DFT results

1. CaU2N4 (R-3m): r2SCAN meta-GGA computed band gap E_g 0.00 eV
2. LaAgCdAs2 (P3m1): HSE06 hybrid DFT computed band gap E_g 1.07 eV
3. cobalt trifluoride (CoF3) (Cmmm): HSE06 hybrid DFT computed band gap E_g 3.46 eV
4. FeAs4 (C2/m): HSE06 hybrid DFT computed band gap E_g 0.68 eV
5. Rb2CuAuCl6 (I4/mmm): HSEsol computed band gap E_g 1.21 eV
6. B3 magnesium telluride: HSE06 hybrid DFT computed band gap E_g 3.27 eV [experiment: band gap = 3.6 eV]
7. Tl3GaF6 (C2/m): HSE06 hybrid DFT computed band gap E_g 4.60 eV
8. cubic cesium lead fluoride (Pm-3m): GGA-PBE computed band gap E_g 2.96 eV
9. Tl2TeBr6 (Fm-3m): r2SCAN+rVV10 computed band gap E_g 1.95 eV [experiment: Tl2TeBr6 (P4/mnc): optical gap = 2.06 eV (optical)]
10. PbHfF6 (R-3): HSE06 hybrid DFT computed band gap E_g 7.07 eV
11. Cs2SrF4 (I4/mmm): r2SCAN0 computed band gap E_g 8.88 eV
12. LiTaS2 (P-6m2): r2SCAN meta-GGA computed band gap E_g 0.57 eV
13. Tm6C2O5 (R-3m): HSE06 hybrid DFT (remark: 4f levels left out) computed band gap E_g 0.95 eV
14. Tl2CdSiS4 (I-42m): HSE06 hybrid DFT computed band gap E_g 1.61 eV
15. Cs2Te5 (Cmcm): HSE06 hybrid DFT computed band gap E_g 1.01 eV
16. AgCuB2S4 (P222_1): HSEsol computed band gap E_g 2.70 eV